We ran r2SCAN+D3(BJ) on C3H3BrN2S3 (space group No. 11) ((001) biaxial strain, ε = -0.5%) and found that its lattice parameter a is 6.994 Å, its lattice parameter b is 6.769 Å, its cell length c is 8.313 Å, its crystallographic density Dx is 2.083 g/cm³, its average nearest-neighbor distance is 1.379 Å and its shortest S nearest-neighbour distance is 1.635 Å.
When Mg3Ga2O6 (space group No. 160) is calculated with MACE-MPA-0 (machine-learned potential), the formation energy from the elements is -2.4 eV/atom.
We ran MACE-MPA-0 (machine-learned potential) on Fe2CrMn (space group No. 225) and found that its cell volume per atom is 11 A^3/atom.
We ran PET-OMAD-S+D3(BJ) (machine-learned potential) on Ga2Al4As3Sb3 (space group No. 156) and found that its C44 is 27.12 GPa, its Poisson's ratio (Voigt–Reuss–Hill average) is 0.288, its empirically estimated Vickers hardness is 4.491 GPa, its polycrystalline longitudinal sound velocity is 4.650 km/s, its transverse elastic wave velocity in the polycrystal is 2.537 km/s and its Debye temperature from elastic constants is 287.8 K.
We ran MACE-MPA-0 (machine-learned potential) on Ta3RhFe2Al3 (space group No. 189) and found that its shear modulus (VRH average) is 61.65 GPa, its Young's modulus (Voigt–Reuss–Hill average) is 166.5 GPa, its C11 is 259.5 GPa, its C12 is 147.0 GPa, its C13 is 160.0 GPa and its C33 is 221.2 GPa.
When Nb4P5 (space group No. 87) ((001) biaxial strain, ε = -0.5%) is calculated with PET-OMat-S (machine-learned potential), the strain-induced change in total energy is 0.664 meV atom⁻¹ and the ⟨σ∥⟩ (tension positive) is -1.266 GPa.
When UFeAs2 (space group No. 129) ([100] axis strained uniaxially by +1%) is calculated with LDA, the average DOS within approximately ±0.2 eV of the Fermi level is 1.571 states/eV per atom and the max. atomic spin moment ms is 0.000 Bohr magnetons.
When SrSnSe2 (space group Cm) is calculated with r²SCAN, the lattice parameter a is 6.234 Å, the lattice parameter b is 6.172 Å, the cell length c is 6.233 Å, the crystallographic density Dx is 5.044 g/cm³, the average nearest-neighbor distance is 2.868 Å and the β angle of the conventional unit cell is 90.19 degrees.
We ran LDA on C36H22Br3N10 (space group No. 2) and found that its theoretical E_gap is 0.0 eV.
When SnC2N2Se2 (space group No. 2) (pressure: 2 GPa) is calculated with r2SCAN+rVV10 (remark: doubtful), the hole conductivity effective mass (directional harmonic mean) is 0.535 m₀.
When WTa2S4Se2 (space group No. 187) ((0001) biaxial strain, ε = -4.5%) is calculated with r2SCAN+D3(BJ), the cell volume per atom is 19 A^3/atom.
We ran PBEsol on RuRe3 (space group No. 11) and found that its average DOS within approximately ±0.2 eV of the Fermi level is 0.887 states/eV per atom.
When PrAgAl3 (space group No. 107) ((100) biaxial strain, ε = -0.75%) is calculated with r²SCAN, the cell volume per atom is 20 A^3/atom.
We ran r²SCAN on Ag4CuAl5 (space group No. 123) (at the lattice parameters of Rh4CuAl5) and found that its optical reflectance for 589 nm light is 67.74 %, its index of refraction n for 589 nm light is 3.236 and its imaginary part of the refractive index at 589 nm is 4.710.
When BaSrCdLaTe4 (space group No. 10) is calculated with LDA, the average DOS within approximately ±0.2 eV of the Fermi level is 0.511 states/eV per atom.
When AlO2 (space group No. 2) is calculated with HSE12s, the theoretical lowest direct band-gap energy E_dir is 5.671 eV.
We ran PET-OMat-S (machine-learned potential) on FePb4S2Te3 (space group No. 107) (remark: without LO-TO splitting) and found that its highest optical phonon frequency at Γ is 206 cm⁻¹.
When MgHg2ZnTe4 (space group No. 25) (-3% strain along the [001] axis, no transverse cell relaxation) is calculated with B3LYP, the theoretical lowest direct band-gap energy E_dir is 1.530 eV.
When CsGeI2Br (space group Pmmm) is calculated with PBEsol+D3(BJ), the CBM effective mass is 0.18 m₀.
When V5Pd (space group No. 123) is calculated with PET-OMAD-S (machine-learned potential), the shear modulus (VRH average) is 36.96 GPa, the Young's modulus (Voigt–Reuss–Hill average) is 103.9 GPa, the C11 is 243.3 GPa, the C12 is 156.8 GPa, the C13 is 145.2 GPa and the C33 is 263.9 GPa.
When SmMnGa (space group No. 129) is calculated with MACE-MPA-0 (machine-learned potential), the cell volume per atom is 21 A^3/atom.
We ran MACE-MPA-0 (machine-learned potential) on SrPbSSe (space group No. 160) and found that its lowest zone-centre optic mode frequency (negative when imaginary) is 45.91 cm⁻¹.
When chalcostibite CuSbS2 (space group No. 62) is calculated with HSE06, the theoretical E_gap is 1.7 eV. Experimentally, it has a band gap of 1.5 eV (approximate).
When Al2Ga2N2PAs (space group No. 6) is calculated with TM, the average DOS within approximately ±0.4 eV of the Fermi level is 0.092 states/eV per atom.
We ran r2SCAN+D3(BJ) on C4H12Br4FeN (space group No. 216) and found that its cell volume per atom is 15 A^3/atom.
We ran SG4 on Ge4SeTe3 (space group Cm) (-3.6% biaxial strain in the (001) plane) and found that its cell volume per atom is 24 A^3/atom.
When Rb2NbBr2I4 (space group No. 12) is calculated with PBEsol, the formation energy from the elements is -1.2 eV/atom.
We ran r²SCAN on Sr2AgAuBi2 (space group No. 115) ([100] axis strained uniaxially by +2%) and found that its cell length c is 7.124 Å, its crystallographic density Dx is 8.105 g/cm³, its average nearest-neighbor distance is 3.063 Å, its shortest Sr nearest-neighbour distance is 3.074 Å, its longest Sr–neighbour distance in the first coordination sphere is 3.132 Å and its strain averaged over the two transverse directions is -0.628 %.
We ran GFN1-xTB (tight binding) on AuAg6 (space group R-3m) (at 10 GPa) and found that its cell volume per atom is 18 A^3/atom.
When NiPd8In5 (space group Amm2) is calculated with MACE-MPA-0 (machine-learned potential) (remark: without LO-TO splitting), the highest optical phonon frequency at Γ is 180 cm⁻¹.
When Fe3Al2 (space group Fdd2) (-2.4% biaxial strain in the (010) plane) is calculated with r²SCAN, the magnetic moment is 1.4 μB per atom.
We ran r²SCAN on Y2S3 (space group No. 70) and found that its cell volume per atom is 26 A^3/atom. In the lab, Y2S3 (P21/m) shows a volume of 23.57 Å³/atom (293 K, diffraction).